crystal & symmetry & system & method & remark & result & observed \\
\hline
ordered Zr$_{0.4}$Ti$_{0.6}$N & R-3m & (0001) biaxial strain, ε = -3% & PBEsol & - & volume 10.0 Å3/atom & - \\
Bi$_2$Sb$_2$Se$_3$Te$_3$ & R3m & - & PET-OMAD-S+D3(BJ) (machine-learned potential) & - & volume 28.1 Å3/atom & - \\
GeSi3 & P-4m2 & - & PBE & without LO-TO splitting & highest-frequency Γ mode without LO–TO splitting 477 1/cm & Si0.75Ge0.25 (diamond-type random alloy, Fd-3m): highest zone-centre phonon 502 cm⁻¹ (film, 300 K, Raman scattering) \\
TiPdZn2 & Fm-3m & +1.6% uniaxial strain along [110] & revPBE & - & density of electronic states g(E) within roughly 0.2 eV on either side of the Fermi level 0.506 states/eV per atom; average Fermi velocity 3.101 10⁵ m/s & - \\
Al2NP & R3m & - & PET-MAD-S 1.6 (machine-learned potential) & - & heat of formation -0.81 eV atom⁻¹ & - \\
lead metastannate & Pca2$_1$ & - & vdW-DF2 & doubtful & harmonic mean of the directional hole effective masses 1.899 m₀ & - \\
LAO & I4/mcm & - & LDA (VWN) & doubtful: it includes the strain energy of another functional's geometry & relative energy vs. the R-3c polymorph -0.26 meV atom⁻¹ & - \\
Rb2Se3 & Cmc21 & -0.75% uniaxial strain along [010] & HSE06@PBE & - & calculated bandgap energy 1.35 eV & - \\
RuPt & R-3m & +0.5% biaxial strain in the (0001) plane & r2SCAN & without LO-TO splitting & highest-frequency Γ mode without LO–TO splitting 210 1/cm & - \\
YGaN$_2$ & P-3m1 & - & PBEsol & - & volume 11.9 Å3/atom & - \\
WMo$_2$N$_3$ & C2/m & [001]–[010] shear strain: +6.75% & LDA & - & density of electronic states g(E) within roughly 0.4 eV on either side of the Fermi level 0.473 states/eV per atom & - \\
monoclinic Li$_2$MnO$_3$ & - & +0.75% [100] uniaxial strain & PBEsol & not the ground state & maximum site-projected spin moment 2.415 μB; energy difference ΔE with respect to the unstrained lattice 0.382 meV atom⁻¹; uniaxial normal stress (compression negative) 2.005 GPa & unstrained Li2MnO3 (C2/m): ordered moment 2.296 μB (single crystal, for Mn, 10 K, single-crystal neutron diffraction) \\
ordered W$_{0.5}$Mo$_{0.5}$Se$_2$ & P-6m2 & - & PBE+D3(BJ) & - & volume 19.8 Å3/atom & - \\
PtIrGeSi & Pmn2$_1$ & -1% [010] uniaxial strain & PBE & - & density of electronic states g(E) within roughly 0.2 eV on either side of the Fermi level 0.145 states/eV per atom; energy difference ΔE with respect to the unstrained lattice 1.368 meV atom⁻¹; uniaxial normal stress (compression negative) -2.809 GPa & - \\
Hf$_2$ZrNbO$_8$ & Pmm2 & (001) biaxial strain, ε = -2% & revPBE & doubtful: the average over energy may be far from the value at the Fermi level itself, and can even change the other way & density of electronic states g(E) within roughly 0.4 eV on either side of the Fermi level 0.268 states/eV per atom & - \\
NiBi$_2$PbO$_6$ & R3 & - & PBE+U & - & electron band mass 1.46 m₀ & - \\